According to PET-OMAD-S (machine-learned potential), a sheet of SnSe2 has a lowest Γ-point phonon frequency excluding acoustic modes (imaginary reported as negative) of 109.6 cm-1.
According to SevenNet-l3i5 (machine-learned potential), silver indium telluride (AgInTe₂) (R-3m, No. 166) has a ΔEf of -0.19 eV atom⁻¹. In experiments on AgInTe2 (I-42d), the formation enthalpy is -123 kJ/mol.
According to DFT (LDA), ScNbCl8 (P2) (remark: doubtful) has a conduction-band effective mass of 2.66 m0.
According to DFT (r2SCAN), TiMn₂ Laves phase (+2.4% biaxial strain in the (0001) plane) has a net spin moment of 1.62 Bohr magnetons per atom.
At the r2SCAN+SOC level, a two-dimensional (2D) nanosheet of lead selenite (PbSeO₃) (+3% biaxial strain in its plane) shows a conduction-band effective mass of 1.91 m0.
According to DFT (r2SCAN), Zr₃VO₈ (Pm-3m, No. 221) has a net spin moment of 0.08 Bohr magnetons per atom.
According to DFT (LDA), Sb₂Se₂Te (R3m, No. 160) has an atomic volume of 27.4 Å^3/atom. In the lab, Sb2Se2Te (R3m) shows a volume of 28.79 Å³/atom (diffraction).
At the PW91 level, wurtzite CdSe (P63mc) shows a theoretical bandgap energy of 0.49 eV. As measured, it has a band gap of 1.75 eV (n-type).